Computed values

crystal & space group & system & observed & theory & remark & result \\
\hline
TiB3 & C2/m & - & - & GGA-PBEsol & - & D(E) averaged from about 0.2 eV below to about 0.2 eV above EF 0.205 states/eV per atom \\
ordered Ba0.5Ca0.5Ga2O4 & Imm2, no. 44 & external pressure of 10 GPa & - & optB88-vdW & - & calculated min. direct gap 3.507 eV \\
CrV4 & I4/m, no. 87 & - & - & GGA-PBEsol & - & D(E) averaged from about 0.2 eV below to about 0.2 eV above EF 1.393 states/eV per atom; isotropic shear modulus μ (Hill approximation) 40.90 GPa; Young's modulus (Voigt–Reuss–Hill average) 115.3 GPa; C11 289.4 GPa; C12 188.4 GPa; C13 153.9 GPa \\
zirconium monotelluride & P4/nmm, no. 129 & ε_biax = +2.4% in the (001) plane, all other strains zero & - & optB88-vdW & doubtful & lowest zone-center optical phonon frequency (negative if imaginary) 36.75 1/cm \\
ordered CdS0.25Se0.5Te0.25 & R3m, no. 160 & - & - & mTASK & - & D(E) averaged from about 0.2 eV below to about 0.2 eV above EF 0.100 states/eV per atom \\
InGa3AsSb3 & Pm & - & - & GGA-PBEsol & - & S-wave velocity of the polycrystalline material 2.200 km s⁻¹; elastic-constant Debye temperature TD 238.8 K \\
AlGa2Mo3Sb3 & Fmm2, no. 42 & - & - & r²SCAN & - & ρ_calc 8.816 g/cc; mean nearest-neighbor separation 2.770 Å; a-axis length 4.891 Å; b-axis length 14.68 Å; cell parameter along the c axis 8.602 Å; average distance from Al to its 10 nearest neighbors 2.843 Å \\
CaIr2PSi & I4mm, no. 107 & - & - & optB88-vdW & - & D(E) averaged from about 0.2 eV below to about 0.2 eV above EF 0.344 states/eV per atom \\
Cr2Nb & Fd-3m, no. 227 & with the lattice vectors of VCr2 & - & GGA-PBEsol & - & lowest zone-center optical phonon frequency (negative if imaginary) 227.2 1/cm \\
Ti3C2Ge & P63/mmc & +1.6% biaxial strain in the (0001) plane & - & HSE06 & - & D(E) averaged from about 0.4 eV below to about 0.4 eV above EF 0.264 states/eV per atom \\
CuSiSr & P4/nmm, no. 129 & - & - & r²SCAN & - & phonon-induced electrical resistivity parallel to the basal plane at room temperature 18.10 μΩ·cm; 300 K lattice-scattering resistivity along c 187.0 μΩ·cm; electron-phonon coupling constant λ 0.363; electron mean free path λ (300 K) 7.180 nm \\
AsAuCaSr & F-43m, no. 216 & - & - & GW (G₀W₀@HSE06) & - & calculated band gap 0.8 eV \\
Al6As5Sb & P3m1, no. 156 & +1.5% isotropic strain within the (0001) plane & - & GFN1-xTB (tight binding) & - & cell volume per atom 23 Å^3/atom \\
F2I2PdRb2 & Pmm2, no. 25 & - & - & DD-RSH-CAM & - & calculated min. direct gap 3.623 eV \\
Pb3Se5TeZn3 & P3m1, no. 156 & with the lattice vectors of Zn3Hg3Se5Te & - & r²SCAN0 & - & calculated min. direct gap 2.128 eV \\
Ni2PdPtSi2 & P3m1, no. 156 & - & - & r²SCAN & - & enthalpy of formation -0.5 eV atom⁻¹ \\
AlAsB2GaN3 & Pm, no. 6 & - & - & HSE06 & - & direction-averaged hole mass mh (harmonic mean) 0.379 m₀; highest zone-center phonon frequency of the computed cell 961.0 1/cm \\
TaVPt6 & Cmmm & - & - & PET-OMat-S (machine-learned potential) & - & lowest zone-center optical phonon frequency (negative if imaginary) 47.78 1/cm \\
platinum monosilicide & P4/nmm, no. 129 & - & PtSi (Pnma): volume = 14.79 Å³/atom (diffraction) & AM05 & - & cell volume per atom 14 Å^3/atom \\
rhodium bromide & C2/m, no. 12 & - & - & LDA (VWN) & - & calculated min. direct gap 1.280 eV \\
Cd4SSe4Sn & R3m, no. 160 & - & - & BEEF-vdW & - & enthalpy of formation -0.5 eV atom⁻¹ \\
LaNiRuSn2 & I-4m2, no. 119 & - & - & GGA-PBEsol & - & C33 147.0 GPa; C44 44.21 GPa; direction-averaged Drude plasma frequency 3.547 eV; ħω_p,ab 2.971 eV; free-carrier plasma energy in the c direction 4.484 eV; orientationally averaged ρλ figure of merit 16.61 10⁻¹⁶ Ω m² \\
Mg3Ru2Ag & P4/mmm & - & - & r²SCAN & - & cell volume per atom 16 Å^3/atom \\
ordered Sn0.0625Ge0.75Si0.1875 & P3m1, no. 156 & - & - & LDA & - & cell volume per atom 22 Å^3/atom \\
CuYZr & P4/nmm, no. 129 & - & - & HSE06 & - & calculated band gap 0.0 eV \\
C2N3Ta4V & P3m1, no. 156 & - & - & vdW-DF & - & cell volume per atom 11 Å^3/atom \\
CuO6ScSi2 & R32, no. 155 & - & - & r²SCAN & - & cell volume per atom 9 Å^3/atom \\
B1 common salt & - & ε_biax = +2.4% in the (110) plane, all other strains zero & unstrained NaCl (Fm-3m): band gap = 8.97 eV & QSGW & - & calculated band gap 9.2 eV \\
hafnium diantimonide & P4/nmm, no. 129 & shear strain of +4.5% between the [110] and [001] directions & - & GGA-PBEsol & - & D(E) averaged from about 0.2 eV below to about 0.2 eV above EF 0.347 states/eV per atom; E_strain 4.121 meV/atom; shearing stress 1.316 GPa \\
SrSnO3 & Cmcm & +0.8% uniaxial strain along [100] & unstrained SrSnO3 (orthorhombic, Pnma): density = 6.56 g/cm³ (powder, X-ray density) & r²SCAN & - & a-axis length 3.213 Å; b-axis length 10.76 Å; cell parameter along the c axis 7.702 Å; ρ_calc 6.347 g/cc; mean nearest-neighbor separation 2.172 Å; smallest first-neighbour distance of strontium 2.493 Å \\
As5BIn4 & Imm2, no. 44 & - & - & SevenNet-l3i5 (machine-learned potential) & - & compression modulus 49 GPa \\
Cu2GeSiAs4 & I-42m & - & - & r²SCAN+SOC & - & D(E) averaged from about 0.2 eV below to about 0.2 eV above EF 0.316 states/eV per atom \\